DFT results

Crystal, Symmetry, Theory, Result, experimental value
cubic CsSnBr3, Pm-3m, Slack's formula on r2SCAN+rVV10's elastic constants, lattice thermal conductivity at 300 K by Slack's formula 1.2 W/(m K), thermal conductivity 0.6 W/(m K) (295 K)
monoclinic LiAuO2, C2/m, "r2SCAN, of the electrons alone, at long wavelengths", birefringence 0.922; refractive index 2.343, -
tetragonal Na3LaOBr4, P4/nmm, DFT-r2SCAN, electronic permittivity by r2SCAN 3.12, -
tetragonal SrTlIn2, P4/mmm, r2SCAN+rVV10, width of the hyperbolic range of photon energy 0.00 eV; chroma C* 2; lightness L* 92; redness a* -1; yellowness b* 2; least plasma energy over polarisations 7.29 eV, -
hexagonal LaMgCu, P-62m, DFT-r2SCAN, density 5.25 g/cm³; energy above competing phases 9 meV/atom; cohesive energy 3.34 eV/atom; states at Fermi level 0.90 per eV per atom, -
orthorhombic CsAu, Pnma, r2SCAN+rVV10, density 7.18 g/cm³; cohesive energy 2.62 eV/atom, "CsAu (CsCl type, Pm-3m): density 7.065 g/cm³"
orthorhombic K2PtTe, Cmcm, r2SCAN+rVV10, volume 30 Å³/atom, -
low-BaSi2O5, -, DFT-r2SCAN, net moment 0.0 μB/atom, -
L-SbOF, Pnma, DFT-HSE06, theoretical least direct gap 4.54 eV, -
wurtzite MgSe, P63mc, evGW0, theoretical band gap 4.8 eV, "MgSe (zincblende, F-43m): band gap 4.0 eV"
orthorhombic NiSiSe, Pca21, derived from perturbation theory for the dielectric response (r2SCAN), largest principal refractive index 4.89; mean Born charge of Ni -2.83 e, -
double perovskite Cs2NaScCl6, Fm-3m, "r2SCAN, of the electrons alone, at long wavelengths", birefringence 0.000; refractive index 1.690, -
triclinic NaLiW2N2F8, P1, DFT-r2SCAN, volume 14 Å³/atom, -
hexagonal HfCuSn, P63mc, DFT-r2SCAN, "spin polarisation of the current, negative for the minority spin 0.0 %", -
LiCeGe, P-62m, DFT-r2SCAN, volume 23 Å³/atom, -
tetradymite Bi2Te2S, -, r2SCAN+rVV10, density 7.33 g/cm³; energy above competing phases -11 meV/atom; cohesive energy 2.98 eV/atom, density 7.3 g/cm³ (tetradymite)